Simulation summary

Crystal & Symmetry & System & Method & Volume [Å³/atom] & measured \\
\hline
Rb₄HgSb₂ & R-3m & - & PET-OMAD-S+D3(BJ) (machine-learned potential) & 44.3 & - \\
ScBiS₃ & R3c & -0.8% [1-100] uniaxial strain & DFT-HSE06 & 23.9 & - \\
TiIrCu₄ & F-43m & - & PET-MAD-S 1.6 (machine-learned potential) & 12.5 & - \\
CsRb₂GaF₆ & P-1 & - & DFT-r2SCAN & 19.4 & - \\
Li₃H₃As₂ & Pm & - & PET-OMat-S (machine-learned potential) & 16.4 & - \\
K₂CdSiSe₄ & I-42m & - & BEEF-vdW & 29.0 & - \\
Cu3PS4 & Pmn21 & -1% biaxial strain in the (010) plane & PET-OMAD-S (machine-learned potential) & 16.5 & unstrained Cu3PS4 (Pmn21): volume 17.52 Å³/atom (diffraction) \\
InNiF₆ & R-3 & +3% [0001] uniaxial strain & DFT-r2SCAN & 12.8 & - \\
YPdAs & P6₃mc & - & TPSS & 19.8 & - \\
NaLiNb₂O₆ & R3 & - & DFT-r2SCAN & 12.0 & - \\
Ba₃Ca₃Bi₂SbH₃ & R32 & - & DFT-HSE06 & 29.2 & - \\
Y₄AsP₂Se & P2/m & +0.75% (001) biaxial strain & BEEF-vdW & 23.9 & - \\
Ca₂MgS₃ & P-3m1 & - & PBEsol+D3(BJ) & 20.1 & - \\
Y₃TeS₂ & P-3m1 & - & r²SCAN+SOC & 23.7 & - \\
Rh₂CuGa & Fm-3m & - & r²SCAN-L & 13.4 & - \\
B₂AsP & Pmc2₁ & - & PBEsol+D3(BJ) & 12.3 & - \\
ScNi₂P₂ & P-3m1 & - & PET-OMAD-S (machine-learned potential) & 14.1 & - \\
RbCuZnSe₂ & Cmme & - & DFT-HSE06 & 26.8 & - \\
Ga₃B₂NP₄ & R3m & - & HSE03 & 14.9 & - \\
platinum manganese (MnPt) & Pmma & - & DFT-r2SCAN & 14.8 & MnPt (P4/mmm): volume 14.66 Å³/atom (diffraction) \\
Ga₄BAs₅ & I-4m2 & +1% [100] uniaxial strain & CHGNet 0.3.0 (machine-learned potential) & 21.3 & - \\
Ga₂Al₂As₃Sb & Cmm2 & - & DFT-r2SCAN & 24.3 & - \\
copper sesquioxide (Cu₂O₃) & Fdd2 & - & PET-OMAD-S (machine-learned potential) & 9.7 & - \\
Mg3ZnO4 & Pmm2 & -1.5% biaxial strain in the (001) plane & WC & 11.2 & - \\